Simulation summary

We ran DFT (r2SCAN) on a two-dimensional crystal of CdI<sub>2</sub> (cadmium diiodide) and found that its electron effective mass is 0.48 electron masses.

When Mg<sub>3</sub>Cd<sub>2</sub>O<sub>5</sub> (I4/mmm) (-1.2% (100) biaxial strain) is calculated with DFT (PBEsol), the electron effective mass is 0.23 electron masses.

We ran DFT (r2SCAN) on Ba3HfTi2O9 (Pmm2) and found that its electron effective mass is 0.88 electron masses.

When MgScLuO<sub>4</sub> (I4mm) is calculated with DFT (PBEsol), the electron effective mass is 0.74 electron masses.

When β-bismuth(I) iodide (C2/m) (+3% (001) biaxial strain) is calculated with PBE+D3(BJ), the electron effective mass is 0.15 electron masses. Measurements on BiI (C2/m) find an electron mass of 0.15 m_e (2.6e+18 carriers per cm³, in the basal plane, Shubnikov-de Haas cyclotron mass).

We ran revTPSS on YBi<sub>2</sub>O<sub>4</sub>Cl (P4/mmm) (+0.75% strain applied along the [001] axis) and found that its electron effective mass is 0.25 electron masses.

We ran DFT (r2SCAN) on Li2La2Ti3O10 (I4/mmm) and found that its electron effective mass is 0.62 electron masses.

When HfTi<sub>3</sub>O<sub>8</sub> (R-3m) (lattice parameters set to HfZr<sub>3</sub>O<sub>8</sub> values) is calculated with DFT (PBEsol), the electron effective mass is 1.22 electron masses.

We ran DFT (LDA) on ferroelectric LiNbO3 (R3c) (remark: doubtful) and found that its electron effective mass is 1.10 electron masses.

When In<sub>2</sub>BP<sub>2</sub>As (Imm2) is calculated with DFT (LDA) (remark: doubtful: the gap is so narrow that the bands may be inverted), the electron effective mass is 0.29 electron masses.

When normal spinel manganese gallium oxide (+3% [110] uniaxial strain, lateral dimensions fixed) is calculated with DFT (PBEsol), the electron effective mass is 0.25 electron masses.

When W<sub>3</sub>MoO<sub>12</sub> (I4mm) (+0.8% strain applied along the [001] axis) is calculated with MS2, the electron effective mass is 0.24 electron masses.

We ran DFT (r2SCAN) on Ba<sub>3</sub>AsPO<sub>8</sub> (R3m) (+3% strain applied along the [0001] axis) and found that its electron effective mass is 0.52 electron masses.

We ran DFT (r2SCAN) on Na<sub>2</sub>CoSnO<sub>4</sub> (C2/m) (+2% (001) biaxial strain) and found that its electron effective mass is 0.45 electron masses.

When Cd4SSe2Te (Pm) (+1.5% uniaxial strain along [010], other dimensions held) is calculated with DFT (PBE) (remark: doubtful: the gap is so narrow that the bands may be inverted), the electron effective mass is 0.06 electron masses.

When Hf<sub>2</sub>ZrGeO<sub>8</sub> (P2/m) (-0.5% (001) biaxial strain) is calculated with DFT (r2SCAN), the electron effective mass is 0.57 electron masses.